First-principles data

Compound	Space group	System	Method	Volume [Å³ per atom]	measured
In2S3	R-3m, No. 166	-1% strain applied along the [1-100] axis	PBE+D3(BJ)	22.0	unstrained In2S3 (R-3c): volume 21.83 Å³/atom (diffraction)
chalcopyrite MgSiN2	-	(001) biaxial strain, ε = +0.75%	DFT-PBE	10.8	-